Crystal; Space group; System; Method; Remark; Computed energy band gap [eV]; experiment
Mg3 S2 Te1; No. 164; -; PBE0; -; 1.55; -
Cu3 Fe1 Ni3; No. 107; -; SCAN+rVV10; -; 0.00; -
As2 Ba3 Cr2 O5 Sc2; No. 139; -3% biaxial strain in the (100) plane; PBEsol+DMFT; -; 0.00; -
Ge1 S1; No. 44; -; HSE06; -; 0.49; Ge1 S1 (Pnma): band gap = 1.65 eV
RbCaSbBr6; P-31c; -; evGW0@r2SCAN; -; 5.35; -
Cd1 Cu2 Ge1 Te4; No. 82; -; B1WC; -; 0.54; -
O1 Si1 Sr3; No. 62; +6.75% shear strain between [010] and [001]; MS0; -; 0.74; unstrained O1 Si1 Sr3 (Pnma): band gap = 0.84 eV (powder, diffuse reflectance)
B7 N1 P6; No. 119; +1.5% biaxial strain in the (001) plane; mBJ; -; 1.43; -
Mg5 S2 Te4 Zn1; No. 156; -; HSE06; -; 2.49; -
C6 Ta3 Ti2 W1; No. 164; +1% uniaxial strain along [11-20]; optB88-vdW; -; 0.00; -
Ge4 Ni3 Pt1 Rh4; No. 215; -; vdW-DF-cx; -; 0.00; -
C16H28CuN2O2; No. 15; -; MS-PBEl; doubtful: the cells may be in different spin or electronic states, so their differences needn't come from the stated change; 1.36; -
HfTiVTe6; P3m1; -; HSE06+D3(BJ); -; 0.00; -
As2 Ca4 Cd1 Mg1 P2; No. 8; +0.5% biaxial strain in the (001) plane; PBEsol; -; 1.20; -
Fe1 Ge2 Mg6; No. 189; -4.5% biaxial strain in the (11-20) plane; PBEsol+DMFT; -; 0.00; -
CoAg4Al3; Pm; on the lattice of CoAg4Cu3; PBEsol+DMFT; -; 0.00; -
C3 Ge1 Si1; No. 44; at 2.5 GPa; PBEsol; -; 0.00; -
Se1 Zn1; No. 136; +0.75% biaxial strain in the (100) plane; LDA; -; 1.04; unstrained Se1 Zn1 (F-43m): band gap = 2.69 eV (direct)
As4 Ni2 Pd2 Ti1 Zr2; No. 6; -; r2SCAN; -; 0.00; -
RbKMg2BiSb; Pmm2; -; HSE06; -; 1.39; -
Ca2HfTiO6; I4/m; at 6 GPa; GW (G0W0@r2SCAN); -; 4.99; -
O1 Pt1 Ti3; No. 221; -; PBEsol; -; 0.00; -
C10H9NO2; P21; at 4 GPa; PBEsol+D3(BJ); -; 2.51; -
Ba1 Ca2 Se8 Sr1; No. 89; -; r2SCAN; -; 0.96; -
Cu1 Mg2 O6 Rh1; No. 146; -; PBEsol; -; 0.00; -
Co2 Ru3; No. 139; +1.2% uniaxial strain along [001]; HSE06; -; 0.00; -
Mn1 O6 Sb2; No. 162; -; N12; -; 0.48; Mn1 O6 Sb2 (P321): band gap = 1.78 eV (nanostructure, photoacoustic spectroscopy)
Nb1 Te4 W1; No. 8; -; LDA; -; 0.00; -
Be1 Cu2 Ge1 S4; No. 5; -; TM; -; 1.34; -
B1 Ge2 Mn6; No. 189; +1.5% uniaxial strain along [11-20]; TM; -; 0.00; -
1T-NbS2; -; -; HISS; -; 0.00; NbS2 (P63/mmc): band gap = 0 eV (a metal, no gap)
Al4 Co1 Ge2 Sc2; No. 139; -2.4% biaxial strain in the (100) plane; HSE06; -; 0.00; -